Within GGA-PBE, LiIrAl2 (space group Fm-3m) is found to have a volume of 13.8 A^3/atom. Experimentally, LiIrAl2 (Fm-3m) has a volume of 13.54 Å³/atom (diffraction).
NaAg₄I₅ (sodium silver iodide) (space group C2/m) was studied in GGA-PBE, where its volume equals 30.1 A^3/atom.
Within revPBE, γ-Ge3N4 (space group Fd-3m) is found to have a volume of 10.4 A^3/atom.
Within MACE-MPA-0 (machine-learned potential), MnCoPt6 (space group P4/mmm) is found to have a volume of 15.0 A^3/atom.
HfMoN2 (space group P-6m2) was studied in SevenNet-0 (machine-learned potential), where its volume equals 10.6 A^3/atom.
Within MACE-MPA-0 (machine-learned potential), GeSb₂S₄ (space group I4̄m2) is found to have a volume of 23.4 A^3/atom.
indium bismuthide (InBi) (space group P6₃/mmc) was studied in GGA-PBEsol, where its volume equals 30.0 A^3/atom. In the lab, InBi (P4/nmm) shows a volume of 29.88 Å³/atom (diffraction).
ordered Zr₀.₅Ti₀.₅O₂ (space group P2₁/m) (biaxial ε∥ = -1.5%, (100) plane) was studied in GGA-PBE, where its volume equals 10.9 A^3/atom.
Within PET-OMAD-S (machine-learned potential), WMoN2 (space group P-3m1) (+2% biaxial strain in the (11-20) plane) is found to have a volume of 10.1 A^3/atom.
W (space group Im-3m) was studied in GGA-PBEsol, where its volume equals 15.7 A^3/atom. As measured, it has a volume of 15.85 Å³/atom (diffraction).
Within PET-OMat-S (machine-learned potential), intermetallic Hf₂Nb (space group P3̄m1) is found to have a volume of 21.3 A^3/atom.
Within rev-vdW-DF2, ScB₅N₆ (space group Cm) is found to have a volume of 8.3 A^3/atom.
Within MACE-MPA-0 (machine-learned potential), V₂STe₂ (space group P3m1) (biaxial ε∥ = -2.4%, (0001) plane) is found to have a volume of 23.1 A^3/atom.
lead(II) chloride (PbCl₂) (space group Fm3̄m) was studied in MACE-MPA-0 (machine-learned potential), where its volume equals 29.3 A^3/atom. Measurements on PbCl2 (Pnma) find a volume of 25.91 Å³/atom (diffraction).
Within WC, calcite-type nickel carbonate (ferromagnetic) is found to have a volume of 8.7 A^3/atom. As measured, NiCO3 (R-3c) has a volume of 9.05 Å³/atom (diffraction).
Within PET-OMat-S (machine-learned potential), AgInAsCl (space group I2₁2₁2₁) (biaxial ε∥ = -2%, (001) plane) is found to have a volume of 29.4 A^3/atom.
Within PET-OMat-S (machine-learned potential), intermetallic TaRuIrCo (space group Pmmm) (under uniaxial strain of +3.6% in the [010] direction) is found to have a volume of 14.2 A^3/atom.
ordered Si₀.₁₂₅Ge₀.₈₇₅ (space group Pmm2) was studied in PET-MAD-S 1.6 (machine-learned potential), where its volume equals 22.5 A^3/atom.
Within MACE-MPA-0 (machine-learned potential), Mg₂ZrSiO₆ (space group R3) is found to have a volume of 10.3 A^3/atom.
Within PET-OMAD-S (machine-learned potential), ZrMoO₆ (zirconium molybdenum oxide) (space group Pmm2) (biaxial ε∥ = -2%, (100) plane) is found to have a volume of 14.9 A^3/atom.
Within GGA-PBE, intermetallic AgInAu₂Sn (space group P3m1) (biaxial ε∥ = +1.2%, (101̄0) plane) is found to have a volume of 22.7 A^3/atom.
Within Tersoff (force field), silicon carbide (SiC) (space group I4̄m2) (biaxial ε∥ = +2%, (001) plane) is found to have a volume of 10.9 A^3/atom. In the lab, unstrained SiC (R3m) shows a volume of 10.35 Å³/atom (diffraction).
LaRu₃Si₂ (lanthanum ruthenium silicide) (space group P6/mmm) (P63/m symmetry prior to optimization) was studied in SevenNet-0 (machine-learned potential), where its volume equals 16.9 A^3/atom. In the lab, LaRu3Si2 (P63/m) shows a volume of 16.55 Å³/atom (diffraction).
NdFeCo4Si3 (space group Cmcm) was studied in GGA-PBE, where its volume equals 14.0 A^3/atom.